r2SCAN predicts that YWN2 (Pnma) (remark: without scattering by electrons; metallic, and in good metals electrons carry most of the heat; the lattice part leaves out scattering by electrons, so may be too high) has a κph,a (300 K, r2SCAN BTE) of 17.82 W/m-K, a lattice thermal conductivity along the b axis at 300 K (BTE, r2SCAN) of 34.63 W/m-K, a κL along c at 300 K (r2SCAN-BTE) of 16.97 W/m-K, a Tr(κL)/3 of the isotopically pure material at 300 K (BTE, r2SCAN functional) of 23.60 W/m-K and a highest principal lattice thermal conductivity (LTC) at 300 K from an r2SCAN phonon BTE calculation of 34.63 W/m-K.
r2SCAN gives monoclinic Co4MnS8 (C2/m) (remark: without scattering by electrons or spins; metallic, and in good metals electrons carry most of the heat; the lattice part leaves out scattering by electrons, so may be too high) a κph,a (300 K, r2SCAN BTE) of 2.56 W/m-K, a lattice thermal conductivity along the b axis at 300 K (BTE, r2SCAN) of 13.61 W/m-K, a κL along c at 300 K (r2SCAN-BTE) of 9.64 W/m-K, a Tr(κL)/3 of the isotopically pure material at 300 K (BTE, r2SCAN functional) of 10.55 W/m-K and a highest principal lattice thermal conductivity (LTC) at 300 K from an r2SCAN phonon BTE calculation of 15.35 W/m-K.
r2SCAN+rVV10 predicts that orthorhombic BaIn4Se7 (Pmn21) has a κph,a (300 K, r2SCAN BTE) of 0.34 W/m-K, a lattice thermal conductivity along the b axis at 300 K (BTE, r2SCAN) of 0.47 W/m-K, a κL along c at 300 K (r2SCAN-BTE) of 0.45 W/m-K, a Λ at κ_cum/κL = 0.5 (r2SCAN phonon BTE, 300 K) of 6.3 nm, a Tr(κL)/3 of the isotopically pure material at 300 K (BTE, r2SCAN functional) of 0.43 W/m-K and a four-phonon scattering fraction for heat-carrying modes at 300 K from the Boltzmann transport equation with r2SCAN of 22.7 %.
r2SCAN predicts that 1:2 ordered perovskite barium magnesium niobate has a κph,a (300 K, r2SCAN BTE) of 5.27 W/m-K, a lattice thermal conductivity along the b axis at 300 K (BTE, r2SCAN) of 5.27 W/m-K, a κL along c at 300 K (r2SCAN-BTE) of 4.84 W/m-K, a Λ at κ_cum/κL = 0.5 (r2SCAN phonon BTE, 300 K) of 33.7 nm, a Tr(κL)/3 of the isotopically pure material at 300 K (BTE, r2SCAN functional) of 5.15 W/m-K and a four-phonon scattering fraction for heat-carrying modes at 300 K from the Boltzmann transport equation with r2SCAN of 6.2 %.
r2SCAN+rVV10 predicts that tetragonal CdZnTe2 (I-42d) has a κph,a (300 K, r2SCAN BTE) of 5.53 W/m-K, a lattice thermal conductivity along the b axis at 300 K (BTE, r2SCAN) of 5.53 W/m-K, a κL along c at 300 K (r2SCAN-BTE) of 5.08 W/m-K, a Λ at κ_cum/κL = 0.5 (r2SCAN phonon BTE, 300 K) of 168.4 nm, a Tr(κL)/3 of the isotopically pure material at 300 K (BTE, r2SCAN functional) of 5.45 W/m-K and a four-phonon scattering fraction for heat-carrying modes at 300 K from the Boltzmann transport equation with r2SCAN of 21.2 %. Experimentally, Cd0.5Zn0.5Te (alloy, F-43m) has a thermal conductivity of 2.473 W/(m K) (295 K, photopyroelectric diffusivity and effusivity).
r2SCAN+rVV10 gives Sn2Se3 (Pnma) a κph,a (300 K, r2SCAN BTE) of 0.66 W/m-K, a lattice thermal conductivity along the b axis at 300 K (BTE, r2SCAN) of 2.93 W/m-K, a κL along c at 300 K (r2SCAN-BTE) of 0.52 W/m-K, a Λ at κ_cum/κL = 0.5 (r2SCAN phonon BTE, 300 K) of 10.4 nm, a Tr(κL)/3 of the isotopically pure material at 300 K (BTE, r2SCAN functional) of 1.39 W/m-K and a four-phonon scattering fraction for heat-carrying modes at 300 K from the Boltzmann transport equation with r2SCAN of 13.3 %.
r2SCAN predicts that hexagonal W5N6 (P63/mcm) (remark: without scattering by electrons; metallic, and in good metals electrons carry most of the heat; the lattice part leaves out scattering by electrons, so may be too high) has a κph,a (300 K, r2SCAN BTE) of 59.23 W/m-K, a lattice thermal conductivity along the b axis at 300 K (BTE, r2SCAN) of 59.23 W/m-K, a κL along c at 300 K (r2SCAN-BTE) of 44.73 W/m-K, a Tr(κL)/3 of the isotopically pure material at 300 K (BTE, r2SCAN functional) of 68.12 W/m-K and a highest principal lattice thermal conductivity (LTC) at 300 K from an r2SCAN phonon BTE calculation of 59.23 W/m-K.
r2SCAN gives monoclinic AgMgGaTe3 (Cm) a κph,a (300 K, r2SCAN BTE) of 1.96 W/m-K, a lattice thermal conductivity along the b axis at 300 K (BTE, r2SCAN) of 2.74 W/m-K, a κL along c at 300 K (r2SCAN-BTE) of 1.97 W/m-K, a Λ at κ_cum/κL = 0.5 (r2SCAN phonon BTE, 300 K) of 87.4 nm, a Tr(κL)/3 of the isotopically pure material at 300 K (BTE, r2SCAN functional) of 2.24 W/m-K and a four-phonon scattering fraction for heat-carrying modes at 300 K from the Boltzmann transport equation with r2SCAN of 24.0 %.
r2SCAN+rVV10 gives monoclinic antimony selenide (Sb2Se3) (P21/c) a κph,a (300 K, r2SCAN BTE) of 1.28 W/m-K, a lattice thermal conductivity along the b axis at 300 K (BTE, r2SCAN) of 0.60 W/m-K, a κL along c at 300 K (r2SCAN-BTE) of 1.73 W/m-K, a Λ at κ_cum/κL = 0.5 (r2SCAN phonon BTE, 300 K) of 21.1 nm, a Tr(κL)/3 of the isotopically pure material at 300 K (BTE, r2SCAN functional) of 1.22 W/m-K and a four-phonon scattering fraction for heat-carrying modes at 300 K from the Boltzmann transport equation with r2SCAN of 8.8 %. When Sb2Se3 (Pnma) is measured, the thermal conductivity is 1 W/(m K) (300 K).
r2SCAN gives orthorhombic MgZnPtO4 (Imma) a κph,a (300 K, r2SCAN BTE) of 26.78 W/m-K, a lattice thermal conductivity along the b axis at 300 K (BTE, r2SCAN) of 49.03 W/m-K, a κL along c at 300 K (r2SCAN-BTE) of 28.88 W/m-K, a Λ at κ_cum/κL = 0.5 (r2SCAN phonon BTE, 300 K) of 195.9 nm, a Tr(κL)/3 of the isotopically pure material at 300 K (BTE, r2SCAN functional) of 35.70 W/m-K and a four-phonon scattering fraction for heat-carrying modes at 300 K from the Boltzmann transport equation with r2SCAN of 6.0 %.
r2SCAN predicts that tetragonal In2CTe (I-42d) has a κph,a (300 K, r2SCAN BTE) of 7.54 W/m-K, a lattice thermal conductivity along the b axis at 300 K (BTE, r2SCAN) of 7.54 W/m-K, a κL along c at 300 K (r2SCAN-BTE) of 7.24 W/m-K, a Λ at κ_cum/κL = 0.5 (r2SCAN phonon BTE, 300 K) of 120.9 nm, a Tr(κL)/3 of the isotopically pure material at 300 K (BTE, r2SCAN functional) of 7.53 W/m-K and a four-phonon scattering fraction for heat-carrying modes at 300 K from the Boltzmann transport equation with r2SCAN of 8.4 %.
r2SCAN+rVV10 predicts that tetragonal In2AlBi3 (I-4m2) (remark: without scattering by electrons; metallic, and in good metals electrons carry most of the heat; the lattice part leaves out scattering by electrons, so may be too high) has a κph,a (300 K, r2SCAN BTE) of 4.60 W/m-K, a lattice thermal conductivity along the b axis at 300 K (BTE, r2SCAN) of 4.60 W/m-K, a κL along c at 300 K (r2SCAN-BTE) of 2.98 W/m-K, a Tr(κL)/3 of the isotopically pure material at 300 K (BTE, r2SCAN functional) of 4.06 W/m-K and a highest principal lattice thermal conductivity (LTC) at 300 K from an r2SCAN phonon BTE calculation of 4.60 W/m-K.
r2SCAN predicts that rhombohedral Sc6WO12 (R-3) has a κph,a (300 K, r2SCAN BTE) of 5.33 W/m-K, a lattice thermal conductivity along the b axis at 300 K (BTE, r2SCAN) of 5.33 W/m-K, a κL along c at 300 K (r2SCAN-BTE) of 7.10 W/m-K, a Λ at κ_cum/κL = 0.5 (r2SCAN phonon BTE, 300 K) of 53.1 nm, a Tr(κL)/3 of the isotopically pure material at 300 K (BTE, r2SCAN functional) of 5.92 W/m-K and a four-phonon scattering fraction for heat-carrying modes at 300 K from the Boltzmann transport equation with r2SCAN of 8.0 %.
r2SCAN+rVV10 predicts that Hg2ZnTe2S (Cmc21) has a κph,a (300 K, r2SCAN BTE) of 0.56 W/m-K, a lattice thermal conductivity along the b axis at 300 K (BTE, r2SCAN) of 0.59 W/m-K, a κL along c at 300 K (r2SCAN-BTE) of 0.61 W/m-K, a Λ at κ_cum/κL = 0.5 (r2SCAN phonon BTE, 300 K) of 22.3 nm, a Tr(κL)/3 of the isotopically pure material at 300 K (BTE, r2SCAN functional) of 0.59 W/m-K and a four-phonon scattering fraction for heat-carrying modes at 300 K from the Boltzmann transport equation with r2SCAN of 34.1 %.
r2SCAN+rVV10 gives monoclinic Ca3Te2S (C2/c) a κph,a (300 K, r2SCAN BTE) of 2.30 W/m-K, a lattice thermal conductivity along the b axis at 300 K (BTE, r2SCAN) of 2.07 W/m-K, a κL along c at 300 K (r2SCAN-BTE) of 2.42 W/m-K, a Λ at κ_cum/κL = 0.5 (r2SCAN phonon BTE, 300 K) of 50.9 nm, a Tr(κL)/3 of the isotopically pure material at 300 K (BTE, r2SCAN functional) of 2.23 W/m-K and a four-phonon scattering fraction for heat-carrying modes at 300 K from the Boltzmann transport equation with r2SCAN of 18.4 %.
r2SCAN+rVV10 predicts that ilmenite-type magnesium metagermanate has a κph,a (300 K, r2SCAN BTE) of 19.39 W/m-K, a lattice thermal conductivity along the b axis at 300 K (BTE, r2SCAN) of 19.39 W/m-K, a κL along c at 300 K (r2SCAN-BTE) of 15.64 W/m-K, a Λ at κ_cum/κL = 0.5 (r2SCAN phonon BTE, 300 K) of 71.9 nm, a Tr(κL)/3 of the isotopically pure material at 300 K (BTE, r2SCAN functional) of 18.66 W/m-K and a four-phonon scattering fraction for heat-carrying modes at 300 K from the Boltzmann transport equation with r2SCAN of 2.8 %.
r2SCAN predicts that trigonal Ti2SnO6 (P-31m) has a κph,a (300 K, r2SCAN BTE) of 8.29 W/m-K, a lattice thermal conductivity along the b axis at 300 K (BTE, r2SCAN) of 8.29 W/m-K, a κL along c at 300 K (r2SCAN-BTE) of 7.93 W/m-K, a Λ at κ_cum/κL = 0.5 (r2SCAN phonon BTE, 300 K) of 74.2 nm, a Tr(κL)/3 of the isotopically pure material at 300 K (BTE, r2SCAN functional) of 8.23 W/m-K and a four-phonon scattering fraction for heat-carrying modes at 300 K from the Boltzmann transport equation with r2SCAN of 12.3 %.
r2SCAN predicts that tetragonal Al2SiSe (I-42d) has a κph,a (300 K, r2SCAN BTE) of 18.40 W/m-K, a lattice thermal conductivity along the b axis at 300 K (BTE, r2SCAN) of 18.40 W/m-K, a κL along c at 300 K (r2SCAN-BTE) of 17.34 W/m-K, a Λ at κ_cum/κL = 0.5 (r2SCAN phonon BTE, 300 K) of 118.5 nm, a Tr(κL)/3 of the isotopically pure material at 300 K (BTE, r2SCAN functional) of 18.90 W/m-K and a four-phonon scattering fraction for heat-carrying modes at 300 K from the Boltzmann transport equation with r2SCAN of 7.6 %.
r2SCAN+rVV10 predicts that orthorhombic Sr3AlAs3 (Cmce) has a κph,a (300 K, r2SCAN BTE) of 1.69 W/m-K, a lattice thermal conductivity along the b axis at 300 K (BTE, r2SCAN) of 1.66 W/m-K, a κL along c at 300 K (r2SCAN-BTE) of 2.09 W/m-K, a Λ at κ_cum/κL = 0.5 (r2SCAN phonon BTE, 300 K) of 31.7 nm, a Tr(κL)/3 of the isotopically pure material at 300 K (BTE, r2SCAN functional) of 1.81 W/m-K and a four-phonon scattering fraction for heat-carrying modes at 300 K from the Boltzmann transport equation with r2SCAN of 6.3 %.
r2SCAN+rVV10 gives rhombohedral Mg4Se3S (R3m) a κph,a (300 K, r2SCAN BTE) of 18.15 W/m-K, a lattice thermal conductivity along the b axis at 300 K (BTE, r2SCAN) of 18.15 W/m-K, a κL along c at 300 K (r2SCAN-BTE) of 12.17 W/m-K, a Λ at κ_cum/κL = 0.5 (r2SCAN phonon BTE, 300 K) of 72.2 nm, a Tr(κL)/3 of the isotopically pure material at 300 K (BTE, r2SCAN functional) of 17.27 W/m-K and a four-phonon scattering fraction for heat-carrying modes at 300 K from the Boltzmann transport equation with r2SCAN of 14.3 %.
r2SCAN gives monoclinic DyTiO3Cl (C2/m) a κph,a (300 K, r2SCAN BTE) of 3.73 W/m-K, a lattice thermal conductivity along the b axis at 300 K (BTE, r2SCAN) of 5.65 W/m-K, a κL along c at 300 K (r2SCAN-BTE) of 2.34 W/m-K, a Λ at κ_cum/κL = 0.5 (r2SCAN phonon BTE, 300 K) of 20.7 nm, a Tr(κL)/3 of the isotopically pure material at 300 K (BTE, r2SCAN functional) of 3.81 W/m-K and a four-phonon scattering fraction for heat-carrying modes at 300 K from the Boltzmann transport equation with r2SCAN of 7.2 %.
r2SCAN predicts that CuCdAlTe3 (Cm) has a κph,a (300 K, r2SCAN BTE) of 4.90 W/m-K, a lattice thermal conductivity along the b axis at 300 K (BTE, r2SCAN) of 6.25 W/m-K, a κL along c at 300 K (r2SCAN-BTE) of 5.06 W/m-K, a Λ at κ_cum/κL = 0.5 (r2SCAN phonon BTE, 300 K) of 131.1 nm, a Tr(κL)/3 of the isotopically pure material at 300 K (BTE, r2SCAN functional) of 5.50 W/m-K and a four-phonon scattering fraction for heat-carrying modes at 300 K from the Boltzmann transport equation with r2SCAN of 16.0 %.
r2SCAN predicts that monoclinic Mg2ZrO4 (C2/m) has a κph,a (300 K, r2SCAN BTE) of 9.10 W/m-K, a lattice thermal conductivity along the b axis at 300 K (BTE, r2SCAN) of 16.76 W/m-K, a κL along c at 300 K (r2SCAN-BTE) of 12.66 W/m-K, a Λ at κ_cum/κL = 0.5 (r2SCAN phonon BTE, 300 K) of 86.1 nm, a Tr(κL)/3 of the isotopically pure material at 300 K (BTE, r2SCAN functional) of 13.38 W/m-K and a four-phonon scattering fraction for heat-carrying modes at 300 K from the Boltzmann transport equation with r2SCAN of 9.8 %.
r2SCAN gives CdAl4As4S (R3m) a κph,a (300 K, r2SCAN BTE) of 25.65 W/m-K, a lattice thermal conductivity along the b axis at 300 K (BTE, r2SCAN) of 25.65 W/m-K, a κL along c at 300 K (r2SCAN-BTE) of 8.72 W/m-K, a Λ at κ_cum/κL = 0.5 (r2SCAN phonon BTE, 300 K) of 93.1 nm, a Tr(κL)/3 of the isotopically pure material at 300 K (BTE, r2SCAN functional) of 20.24 W/m-K and a four-phonon scattering fraction for heat-carrying modes at 300 K from the Boltzmann transport equation with r2SCAN of 13.9 %.